With r²SCANh, we obtain for SbN in C2/m a calculated band gap of 1.88 eV. With r2SCAN, we obtain for NaLuO2 in P63/mmc, No. 194 (ε_[1-100] = +1%, uniaxial) a calculated band gap of 4.05 eV. With TPSSh, we obtain for tetragonal lead titanate in P4mm, No. 99 ((110) biaxial strain, ε = -1%) a calculated band gap of 2.56 eV. With TPSSh, we obtain for Li2ScBiTe4 in P2/m, No. 10 a calculated band gap of 1.71 eV. With HSE06, we obtain for Ca4AsTe2Cl in I4/mmm (on the lattice of Ca4SbTe2Cl) a calculated band gap of 2.41 eV. Calculations on Ba2CaSb2 in P-3m1 with r2SCAN yield a calculated band gap of 0.56 eV. Calculations on CdSn in Pm-3m, No. 221 (lattice parameters set to InSn values) with vdW-DF3-opt2 yield a calculated band gap of 0.00 eV. With SCAN+rVV10, we obtain for WTe3Se8 in R-3m, No. 166 (pressurized to 4 GPa) a calculated band gap of 0.00 eV. Calculations on antiperovskite Sr3SnO (ε_[001] = -0.8%, uniaxial) with PBEsol+D3 yield a calculated band gap of 0.00 eV. With PBEsol+D3, we obtain for sodium hydrosulfide in I4/m, No. 87 ((001) biaxial strain, ε = -2.4%) a calculated band gap of 2.87 eV. Calculations on CuBSSe in I212121 with SG4 yield a calculated band gap of 1.48 eV. With HSE06, we obtain for Ni2ZnGe in Fm-3m a calculated band gap of 0.00 eV. Calculations on La6Cu2SiGeSe14 in P3 with PBEsol yield a calculated band gap of 1.34 eV. With r2SCAN, we obtain for SnPbSi in P3m1, No. 156 (lattice parameters set to SnGeSi values) a calculated band gap of 0.00 eV. With HSE06, we obtain for Sr4Y3Sc5O16 in Pm, No. 6 a calculated band gap of 5.18 eV. With HSE06, we obtain for LuTi2Ga4 in I4/mmm (+2.4% uniaxial strain along [001]) a calculated band gap of 0.00 eV. Calculations on TiAgCu4 in F-43m, No. 216 (+1.5% [001]/[110] shear strain) with LDA yield a calculated band gap of 0.00 eV. Calculations on SnPb7Si4 in P1 with HLE17 yield a calculated band gap of 0.00 eV. With HLE16, we obtain for Cd6HfO8 in Fm-3m, No. 225 (lattice parameters set to Ca6HfO8 values) a calculated band gap of 1.46 eV. Measurements on Sc2S3 (Fddd) find an optical gap of 2.53 eV (at an unstated temperature, by diffuse reflectance, on a powder). With PBEsol, we obtain for scandium(III) sulfide in C2/c, No. 15 a calculated band gap of 0.80 eV. With r²SCAN-L, we obtain for D019 WIr3 in P63/mmc a calculated band gap of 0.00 eV. Calculations on HfSn3O8 in Pm, No. 6 with HSE06 yield a calculated band gap of 3.94 eV. Experimentally, unstrained Ba2ZrTiO6 (alloy, Pm-3m) has a band gap of 3.3 eV (diffuse reflectance). Calculations on Ba2ZrTiO6 in Fm-3m, No. 225 (ε_[111] = -1.5%, uniaxial) with WC yield a calculated band gap of 2.28 eV. With HSE06, we obtain for Pb4CdTe2Se3 in Cm, No. 8 a calculated band gap of 1.03 eV. With GW (G0W0 from HSE06), we obtain for CsK2Br3 in Immm (at 2 GPa) a calculated band gap of 7.35 eV. Calculations on Ni3PdSi8 in Pm-3m, No. 221 with HSEsol yield a calculated band gap of 0.00 eV. Calculations on TaCoSi in Cmcm, No. 63 with HSEsol+SOC yield a calculated band gap of 0.00 eV. Calculations on CaMg2Al2N4 in Cm, No. 8 with HSE06 yield a calculated band gap of 3.42 eV. Calculations on Ba3LaY3O9 in R3, No. 146 with MGGAC yield a calculated band gap of 4.41 eV. Calculations on Hf2GaC in R3m, No. 160 with HSE06 yield a calculated band gap of 0.00 eV. With DD-r²SCANH, we obtain for Pb2SbAsO4I2 in Amm2, No. 38 a calculated band gap of 3.05 eV. Measurements on NiAs2 (Pnnm) find a band gap of 0.05 eV (β, rammelsbergite, marcasite type, ceramic, approximate thermal gap from 400-500 K data, sintered sample, resistivity versus temperature). Calculations on rammelsbergite (NiAs2) in Pnnm with HSE03 yield a calculated band gap of 0.00 eV.